When RuRh2Ni (space group P3m1) is calculated with DFT (PBEsol), the ρλ figure of merit for basal-plane transport is 4.929 10⁻¹⁶ Ω m² and the out-of-plane (c-axis) ρλ product is 5.588 10⁻¹⁶ Ω m².
We ran DFT (PBEsol) on ordered Cd$_{0.25}$Zn$_{0.75}$S$_{0.625}$Se$_{0.375}$ (space group No. 156) (+0.5% (11$\bar{2}$0) biaxial strain) and found that its effective mass of electrons is 0.12 m₀.
We ran WC on K$_{2}$PbGeO$_{4}$ (space group No. 5) and found that its hole conductivity effective mass (directional harmonic mean) is 3.970 m₀.
When Co$_{3}$Ni$_{2}$Si$_{10}$ (space group No. 12) (+2.4% (001) biaxial strain) is calculated with r2SCAN meta-GGA, the mean density of states in a window of roughly ±0.4 eV centred on E$_{F}$ is 0.207 states/eV per atom, the strain energy is 12.70 meV/atom and the average in-plane normal stress (+ tensile, − compressive) is 6.607 GPa.
When RbK5Br6 (space group C2/m) is calculated with DFT (PBEsol), the bulk modulus B$_{0}$ is 15 GPa.
When a nanosheet of GaSbSe$_{3}$ (lattice parameters set to InSbSe$_{3}$ values) is calculated with r2SCAN meta-GGA, the WF is 5.5 eV.
When ordered Ge$_{1.5}$Si$_{1.5}$N$_{4}$ (space group No. 5) (+1.5% (010) biaxial strain) is calculated with MACE-MPA-0 (machine-learned potential), the strain energy is 4.704 meV/atom and the average in-plane normal stress (+ tensile, − compressive) is 4.618 GPa.
We ran DFT (PBE) on Cu5Co3 (space group P-6m2) (at 8 GPa) and found that its mean density of states in a window of roughly ±0.2 eV centred on E$_{F}$ is 1.126 states/eV per atom, its near-E$_{F}$ spin polarization is -72.91 % and its largest local spin magnetic moment μ$_{spin}$ is 1.598 μ_B.
When LiNbO$_{3}$ (space group No. 33) is calculated with DFT (PBEsol), the effective mass of electrons is 0.79 m₀.
We ran PBE+D3(BJ) on SnPtSe$_{4}$ (space group No. 12) (+2.4% biaxial strain in (100), no Poisson relaxation) and found that its mean density of states in a window of roughly ±0.2 eV centred on E$_{F}$ is 0.131 states/eV per atom, its strain energy is 13.32 meV/atom and its average in-plane normal stress (+ tensile, − compressive) is 3.691 GPa.
When K$_{3}$TaNb$_{2}$O$_{9}$ (space group No. 123) is calculated with PET-OMat-S (machine-learned potential), the volume per atom is 13 A^3/atom.
When VC (space group No. 187) is calculated with GFN1-xTB (tight binding), the energy relative to the rock-salt phase is 216.3 meV/atom.
When CaVCl$_{5}$ (space group No. 15) is calculated with DFT (PBEsol), the mass per unit volume is 2.562 g/cm^3, the ⟨d$_{NN}$⟩ is 2.386 Å, the unit-cell edge length a is 10.82 Å, the b is 7.733 Å, the c is 9.097 Å and the β (conventional cell) is 114.0 °.
We ran SevenNet-l3i5 (machine-learned potential) on ordered PbS$_{0.8}$Te$_{0.2}$ (space group No. 87) and found that its volume per atom is 29 A^3/atom.
We ran PBE+D3 on ordered Mg$_{0.5}$Zn$_{0.5}$O (space group No. 166) and found that its energy relative to the Pm phase is -58.36 meV/atom.
We ran vdW-DF2 on SiO$_{2}$ (space group No. 33) (remark: doubtful) and found that its hole conductivity effective mass (directional harmonic mean) is 2.886 m₀.
When zinc-blende InAs (shear strain of +4.5% between the [001] and [110] directions) is calculated with PET-OMat-S (machine-learned potential) (remark: without LO-TO splitting), the highest Γ-point phonon frequency is 202 cm-1. Experiment gives unstrained InAs (F-43m) a highest zone-centre phonon of 215 cm⁻¹ (polycrystal, far-infrared reflectivity).
When a nanosheet of MoTe$_{2}$ (+1.2% equibiaxial in-plane strain) is calculated with r2SCAN meta-GGA, the valence band maximum below the vacuum level is 5.1 eV.
We ran DFT (PBE) on Sc$_{2}$AlN$_{3}$ (space group No. 71) (lattice parameters set to Sc$_{2}$GaN$_{3}$ values) and found that its hole conductivity effective mass (directional harmonic mean) is 0.406 m₀.
When Re (space group No. 194) (+3% [0001] uniaxial strain, lateral dimensions fixed) is calculated with DFT (PBE), the softest optical mode frequency at q = 0 (negative if unstable) is 80.70 cm-1.
When Ba8P4OH2 (space group I4/mmm) is calculated with DFT (PBEsol), the softest optical mode frequency at q = 0 (negative if unstable) is -169.0 cm-1.
When TiSnS$_{3}$Se (space group No. 156) is calculated with DFT-LDA, the volume per atom is 20 A^3/atom.
When Ti2CrB2 (space group P4/mbm) is calculated with r2SCAN meta-GGA, the mean density of states in a window of roughly ±0.2 eV centred on E$_{F}$ is 0.525 states/eV per atom.
We ran DFT (PBEsol) on NaCuS (space group No. 129) (+1% (001) biaxial strain) and found that its volume per atom is 17 A^3/atom.